In the lab, LuFeO3 (hexagonal, P63cm) shows a work function of 4.6 eV (film, (001) face, UPS). DFT (PBEsol) gives the orthorhombic LuFeO3 (100) surface (thickness t = 11.0 Å) (remark: doubtful) a workfunction of 4.6 eV.

DFT (PBEsol) gives P substituting for O (next to 1 Cd and 3 Zn) in CdZn4O5 (I-4) (1 in 15) a ΔE_sub of 4.3 eV.